Computed values

With HSE06+D3(BJ), we obtain for coronene (C24H12) (under an applied pressure of 1 GPa) a computed E_g of 2.92 eV. Measurements on C24H12 (P21/c) find an optical gap of 2.8 eV (film, 100 nm, electron energy-loss spectroscopy).